Calculated properties

RuAl (ruthenium aluminide) in No. 166 was studied in PBEsol, where its volume per atom equals 13.8 A^3/atom. In experiments on RuAl (Pm-3m), the volume is 13.39 Å³/atom (diffraction).
TiN (titanium nitride) in No. 194 was studied in PBEsol, where its volume per atom equals 9.6 A^3/atom. Experiment gives TiN (Fm-3m) a volume of 9.51 Å³/atom (diffraction).